{"formula": "In3Al2NSb4", "sg": "R3m", "xc": "GGA-PBEsol", "formation energy per atom [eV atom⁻¹]": 0.0}
{"formula": "triclinic Cd₄Al₃GaAs₄O₄", "sg": "P1", "xc": "MACE-MPA-0 (machine-learned potential)", "lowest optical phonon frequency at Γ (imaginary shown as negative) [1/cm]": 46.22}
{"formula": "tetragonal Mg₂ScZrAu₂Ag₂", "sg": "P4̄m2", "xc": "HSE", "calculated energy gap [eV]": 0.0}
{"formula": "trigonal Al₂AsSb", "sg": "P3m1", "xc": "GGA-PBEsol", "formation energy per atom [eV atom⁻¹]": -0.2}
{"formula": "trigonal ZrMoCN", "sg": "P31m", "xc": "GGA-PBEsol", "lowest optical phonon frequency at Γ (imaginary shown as negative) [1/cm]": 160.9, "ab-plane electron-phonon resistivity at 300 K [micro-ohm cm]": 136.7, "ρph(300 K) along c [micro-ohm cm]": 123.0, "λ": 0.986, "average distance an electron travels between collisions at 300 K [nm]": 1.562}
{"formula": "rhombohedral cesium hexafluoroosmate(V)", "sg": "R3̄m", "xc": "r²SCAN", "cell volume per atom [Å³ per atom]": 19}
{"formula": "monoclinic cadmium mercury tin sulfide Cd₃HgSn₄S₄", "sg": "Cm", "xc": "GGA-PBEsol", "Hill-averaged shear modulus GH [GPa]": 12.51, "E_VRH [GPa]": 33.94, "maximum zone-centre phonon frequency ω_max of the modelled cell [1/cm]": 245.4, "isotropic Poisson ratio (VRH)": 0.357, "isotropic aggregate VP [km/s]": 2.932, "vt (polycrystal) [km/s]": 1.384}
{"formula": "hexagonal lutetium rhodium boride LuRh₃B₂", "sg": "P6/mmm", "xc": "WC", "DOS near EF (about ±0.2 eV) [states/eV per atom]": 0.379}
{"formula": "NiMn", "sg": "R-3m", "xc": "r²SCAN+rVV10", "cell volume per atom [Å³ per atom]": 12, "lab value": "NiMn (P4/mmm): volume 11.89 Å³/atom (diffraction)"}
{"formula": "tetragonal strontium zinc aluminum germanide SrZn₂AlGe", "sg": "I4mm", "xc": "PET-OMAD-S (machine-learned potential)", "B0 [GPa]": 58}
{"formula": "monoclinic zirconium trisulfide", "sg": "P2₁/m", "case": "+2.25% uniaxial deformation along [100]", "xc": "MACE-MPA-0+D3(BJ) (machine-learned potential)", "strain energy [meV atom⁻¹]": 3.398, "uniaxial stress σ (positive in tension) [GPa]": 2.257}
{"formula": "CaAlSb", "sg": "I4/mmm", "case": "on the lattice of CaMgSb", "xc": "r²SCAN", "average nearest-neighbor distance ⟨dNN⟩ [Å]": 3.128, "mean distance between the aluminum site and the 12 closest atoms [Å]": 3.210}
{"formula": "trigonal calcium magnesium antimonide CaMg₂Sb₂", "sg": "P3̄m1", "case": "at a pressure of 4 GPa", "xc": "GW (G₀W₀@PBE)", "calculated lowest direct band-gap energy E_dir [eV]": 2.072}
{"formula": "tetragonal intermetallic Pt₂FePd₅", "sg": "I4/mmm", "xc": "mBEEF", "DOS near EF (about ±0.4 eV) [states/eV per atom]": 1.028, "spin polarization near the Fermi level [%]": -29.91, "maximum site-projected spin moment [μ_B]": 3.551}
{"formula": "Pt2Si", "sg": "I4/mmm", "xc": "PET-OMAD-S (machine-learned potential)", "remark": "doubtful", "lowest optical phonon frequency at Γ (imaginary shown as negative) [1/cm]": 161.7}
{"formula": "Ga3B2P3Sb2", "sg": "R3m", "case": "+1% biaxial strain in the (0001) plane", "xc": "PET-OMAD-S (machine-learned potential)", "remark": "without LO-TO splitting", "highest-frequency Γ mode without LO–TO splitting [1/cm]": 684}